AuPd2 [P63/mmc], 6 GPa by WC → computed bandgap 0.00 eV
FeMn2CSn [P4/mmm] by revPBE → net spin moment 0.83 μ_B/atom
NbBa2ScO6 [P4/mmm], (001) biaxial strain, ε = +1.6% by PBE → E_strained − E_unstrained 6.865 meV/atom, half-trace of the in-plane stress tensor (compression negative) 4.665 GPa
WMnO5 [P4/n] by PBE+U → lattice constant a 6.825 Å, unit-cell parameter c 3.807 Å
MoTiSe4 [P-6m2], shear strain of +1.5% between the [0001] and [11-20] directions by rev-vdW-DF2 (remark: doubtful) → density of electronic states g(E) within roughly 0.2 eV on either side of the Fermi level 0.223 states/eV per atom
hawleyite (CdS) by PET-OMat-S+D3(BJ) (machine-learned potential) → B_0 58 GPa; vs lab value: CdS (hexagonal, P63mc): bulk modulus = 59 GPa (293 K, polycrystal average from single-crystal data)
Cd2AsI [P-6m2], at 2 GPa by r²SCAN → lattice constant a 4.109 Å, unit-cell parameter c 7.206 Å, density ρ 6.725 g cm⁻³, average nearest-neighbour interatomic distance 2.884 Å, minimum first-shell coordination distance d_min of I 3.208 Å, maximum distance from I to its first-shell neighbors 3.208 Å
RhRu [P2/m], (010)-plane biaxial strain: +2.25%, cell clamped out of plane by PET-OMAD-S (machine-learned potential) → E_strained − E_unstrained 29.20 meV/atom, half-trace of the in-plane stress tensor (compression negative) 14.53 GPa
Ti2PbSrO6 [Imm2], uniaxially strained by -1.5% along [001] by HSE06 (remark: doubtful: it includes the strain energy of another functional's geometry) → E_strained − E_unstrained 0.267 meV/atom
rutile-type SiO2 by CHGNet 0.3.0 (machine-learned potential) → volume per atom 8.0 Å3/atom; vs lab value: volume = 7.77 Å³/atom (diffraction)
Ga4Se3S [P3m1] by PBE+D3(BJ) → ΔE_f -0.60 eV per atom
Cu3Co5 [P-6m2], (0001) biaxial strain, ε = +2.4% by PBE → volume per atom 11.7 Å3/atom
FeMoB2 [Pmc21], (100) biaxial strain, ε = +1% by SevenNet-l3i5 (machine-learned potential) → volume per atom 9.5 Å3/atom
GaAlCu2O4 [P-3m1], (0001)-plane biaxial strain: -3%, cell clamped out of plane by MACE-MPA-0 (machine-learned potential) → E_strained − E_unstrained 20.47 meV/atom, half-trace of the in-plane stress tensor (compression negative) -11.02 GPa
Cs2Ge2Cl3Br3 [P-4m2] by HSE06 → computed lowest direct bandgap 1.385 eV
HfTiS4 [I-4m2], at 5 GPa by PBE → volume per atom 19.9 Å3/atom